Simulation summary

orthorhombic TiIrO4(100) surface in Cmmm, 9.6 Å thin film; DFT (PBE) (remark: doubtful: it includes the strain energy of another functional's geometry); surface energy 1.31 J/m²
GeSi3 in P2/m, neutral Si vacancy (next to 2 Ge and 2 Si), 32-atom cell; DFT (PBEsol); mean outward shift of the defect site's first shell of neighbours -0.408 Å; largest shift of a host atom 0.789 Å
rhombohedral MgLa2TiO6 in R-3; DFT (PBEsol); volume 12.0 Å³ per atom [measured: MgLa2TiO6 (P21/c): volume 12.10 Å³/atom (diffraction)]
rhombohedral MnZnSe2 in R3m, substitutional chromium on the manganese site (site 2 of 2), with 12.5% chromium; DFT (PBE); lattice constant a 4.078 Å; lattice constant c 40.42 Å; mean distance from the doped site to its 4 nearest neighbours 2.511 Å; change in volume per atom -1.878 %
GeHfSn4N8 in Pm; r2SCAN meta-GGA (remark: doubtful: it includes the strain energy of another functional's geometry); energy of mixing from GeSn5N8 and GeHf5N8 in the Pm structure 14.89 meV/atom
tetragonal GeSi2 in I-4m2; DFT (PBEsol); lattice constant a 3.903 Å; lattice constant c 16.53 Å
cinnabar (HgS) in P3221, Al substituting for Hg, 8.33% Al; r²SCAN+D3(BJ) (remark: doubtful); change in volume per atom -3.526 %
trigonal ordered WSe1.5Te0.5 in P-3m1, neutral vacant tellurium site, 36-atom supercell, referenced to the pure elements; vdW-DF-cx (remark: doubtful: it includes the strain energy of another functional's geometry); defect formation energy 2.05 eV
MoGe2 in Pnma, Sb substituting for Ge (10-fold site), 6.25% Sb; DFT (PBEsol); density of states within about 0.4 eV of the Fermi level 0.161 states/eV per atom
monoclinic Nb4CN(010) surface in P21/m, 9.3 Å thin film; DFT (PBEsol); work function 3.51 eV
monoclinic BiSbS3 in P21/m, sheet, number of layers: 2; r2SCAN meta-GGA (remark: doubtful); hole mass (harmonic mean over directions) 1.285 m_e
tetragonal Sc2ZnPb in P4/mmm; DFT (PBEsol); energy of formation -0.37 eV per atom
rock-salt hafnium(III) nitride; r2SCAN meta-GGA; density of states within about 0.4 eV of the Fermi level 0.301 states/eV per atom; shear modulus (Hill average) 166.5 GPa; Young's modulus (Hill average) 417.8 GPa; elastic constant C11 612.3 GPa; elastic constant C12 119.4 GPa; elastic constant C44 127.4 GPa [measured: shear modulus 174 GPa (rock salt), Young's modulus 530 GPa (fcc), C11 679 GPa (295 K, neutron scattering), C12 119 GPa (rock salt), C44 150 GPa (295 K, neutron scattering)]
monoclinic HfPtSe3Te in Pm, sheet, number of layers: 2; PBE+D3(BJ) (remark: doubtful); density of states within about 0.2 eV of the Fermi level 0.151 states/eV per atom
cubic scandium(III) nitride(110) surface, 16.0 Å thin film; r2SCAN meta-GGA; ionization potential 3.45 eV
NbSe2 in P63/mmc, sheet, 3 layers; r2SCAN meta-GGA; work function 5.73 eV [measured: NbSe2 (P63/mmc): work function 5.9 eV]